First-principles data

According to DFT-PBEsol, TiNbC in P3m1, No. 156 (ordering with P3m1 symmetry, 25% of pairs unlike) has a V/N of 13.3 Å³/atom.
At the DFT-PBEsol level, Sr8SnPbO12 in R-3, No. 148 shows a V/N of 15.5 Å³/atom.
At the optB86b-vdW level, BaMn2Al2 in I4/mmm, No. 139 (keeping the BaMn2Sn2 lattice) shows an electronic density of states near the Fermi level (within about 0.2 eV) of 1.497 states/eV per atom and a largest single-site spin moment (m_max) of 3.546 μ_B.
According to rev-vdW-DF2, tantalum disulfide in R-3m, No. 166 has a V/N of 19.3 Å³/atom. As measured, TaS2 (Fmm2) has a volume of 35.06 Å³/atom (diffraction).
At the vdW-DF-cx level, CTe2 in P42/mnm shows a harmonic mean of the directional hole effective masses of 0.485 m_0.
According to DFT-r2SCAN, BiO2 in I41/amd has a computed band gap of 0.00 eV. Experimentally, BiO2 (C2/c) has a band gap of 2.0 eV (powder).
At the DFT-PBEsol level, AuCu3-type PuAl3 (under biaxial strain of +4.5% in the (001) plane, other dimensions fixed) shows an electronic density of states near the Fermi level (within about 0.4 eV) of 1.213 states/eV per atom and a direction-averaged in-plane stress σip (positive for tension) of 7.474 GPa.
According to PET-OMAD-S (machine-learned potential), Rb2SiH6 in Fm-3m (-3% biaxial strain in the (111) plane) has a V/N of 13.7 Å³/atom.
According to DFT-PBEsol, HgGa2SSe3 in P1, No. 1 has a harmonic mean of the directional hole effective masses of 0.254 m_0.
At the DFT-HSE06 level, CuNbO3 in C2/m (+1% uniaxial strain along [001]) shows a computed band gap of 2.26 eV. When unstrained CuNbO3 (C2/m) is measured, the band gap is 2.0 eV (approximate value).
According to RPA@r2SCAN, SiSSe in P2221 has an energy relative to the Pmm2 ordering of -12.29 meV per atom.
At the PET-OMat-S+D3(BJ) (machine-learned potential) level, C6H8Cl6Cu2N4 in P-1, No. 2 (-0.8% equibiaxial strain in (001)) (remark: not the ground state) shows a V/N of 12.5 Å³/atom. Experiment gives unstrained C6H8Cl6Cu2N4 (P-1) a volume of 13.16 Å³/atom (293 K, diffraction).
According to DFT-PBEsol, Cr2CoGe in P4/mmm, No. 123 has an electronic density of states near the Fermi level (within about 0.2 eV) of 0.936 states/eV per atom and an average band velocity magnitude at EF of 2.159 10⁵ m/s.
At the DFT-r2SCAN level, Y7Ir2Te2 in Imm2 (+0.5% biaxial strain in the (010) plane) shows an electronic density of states near the Fermi level (within about 0.4 eV) of 0.742 states/eV per atom, an E_strained − E_unstrained of 0.462 meV per atom and a direction-averaged in-plane stress σip (positive for tension) of 0.572 GPa.
According to PET-OMat-S+D3(BJ) (machine-learned potential), TiSi2-type RuAl2 (uniaxial strain ε = +2.4% along [010]) has a V/N of 13.8 Å³/atom.
According to DFT-r2SCAN, Cd2HgZnSe4 in Pm, No. 6 has a V/N of 27.4 Å³/atom.